[evGW0] orthorhombic beryllium silicon nitride: calculated bandgap = 7.6 eV
[B3LYP] Cu8Sn3AsS12 [P1]: calculated bandgap = 0.0 eV
[G0W0 with spin-orbit coupling] Ba2HfS4 [I4/mmm]: calculated bandgap = 2.1 eV
[DFT-r2SCAN] AuGa2Pt [P-3m1, #164]: calculated bandgap = 0.0 eV
[r²SCANh] ordered CdGeSb1.5P0.5 [C2, #5]: calculated bandgap = 0.5 eV
[r²SCANh] ordered AgInTe1.5Se0.5 [C2, #5]: calculated bandgap = 1.0 eV
[HSE06+D3] (NSF3)15(NSeF3) [Cm]: calculated bandgap = 4.9 eV
[GW (G0W0@HSE06)] LaOSbSe2 [P21/m, #11], start: HSE06: calculated bandgap = 0.4 eV; vs measured: LaOSbSe2 (P4/nmm): band gap = 1.0 eV (powder, diffuse reflectance)
[DFT-r2SCAN] Au5Sr7 [C2/m, #12]: calculated bandgap = 0.0 eV
[r²SCANh] GeMg7S24Zn16 [Pm, #6], spin polarization neglected: calculated bandgap = 2.6 eV
[r²SCANh] Al7O44SbTe16 [P1, #1]: calculated bandgap = 1.4 eV
[DFT-HSE06] Ra3Sb4 [Fdd2]: calculated bandgap = 1.0 eV